First-principles data

| formula | symmetry | case | experimental value | method | remark | result |
|---|---|---|---|---|---|---|
| cubic Fe-Co-Al compound FeCoAl$_2$ | Fm-3m, No. 225 | at 15 gigapascals | - | EAM (force field) | - | average volume per atom 12 A^3/atom |
| trigonal Si$_3$C | P-3m1, No. 164 | - | - | vdW-DF2 | - | average DOS within approximately ±0.2 eV of the Fermi level 0.101 states/eV per atom |
| 1T-TaSe$_2$ | P-3m1, No. 164 | - | - | HSE06+D3(BJ) | without LO-TO splitting | highest phonon wavenumber at q = 0 (without LO–TO splitting) 289 cm⁻¹ |
| orthorhombic KNa$_5$H$_4$F$_2$ | Cmmm, No. 65 | - | - | MS0 | - | ΔE$_{mix}$ vs. I4/mmm K$_3$H$_2$F and I4/mmm Na$_3$H$_2$F 38.10 meV/atom |
| chalcopyrite CuAlTe$_2$ | - | - | - | DFT (PBEsol) | - | average volume per atom 27 A^3/atom |
| trigonal Y-Pt-Pd-Ga compound Y$_2$Pt$_3$PdGa$_2$ | P3m1, No. 156 | - | - | r2SCAN meta-GGA | - | bulk resistivity at room temperature 22 micro-ohm cm |
| Pd4Pt | Fmmm | - | - | EAM (force field) | - | highest Γ-point phonon frequency of the simulation cell 212.1 cm⁻¹ |
| rhombohedral Mn-Ru-Al compound MnRu$_2$Al | R-3m, No. 166 | - | - | DFT (PBEsol) | - | average volume per atom 13 A^3/atom |
| tetragonal Ir-Cu-Zn compound IrCuZn$_4$ | P4/mmm, No. 123 | - | - | r2SCAN meta-GGA | - | phonon-limited basal-plane resistivity at 300 K 15.63 micro-ohm cm; phonon-induced electrical resistivity in the c direction at 300 K 15.01 micro-ohm cm; electron-phonon coupling strength λ 0.514; mean free path of electrons at 300 K 8.302 nm |
| hexagonal titanium indium carbide (Ti$_2$InC) | P6$_3$/mmc, No. 194 | biaxially strained by +3.6% in the (10-10) plane, cell otherwise fixed | - | DFT (PBEsol) | - | electron-phonon coupling strength λ 0.138; mean free path of electrons at 300 K 15.86 nm |
| rhombohedral Sn$_5$C$_2$Si$_3$ | R3m, No. 160 | - | - | DFT (PBEsol) | - | density 5.247 g cm⁻³; nearest-neighbor distance averaged over all atoms 2.365 Å; a 3.677 Å; unit cell dimension c 56.91 Å; mean C-site bond distance (CN = 4) 2.212 Å |
| SiBr4 | I-43m | - | SiBr4 (P21/c): volume 33.91 Å³/atom (147 K, diffraction) | HSE06+D3 | - | average volume per atom 44 A^3/atom |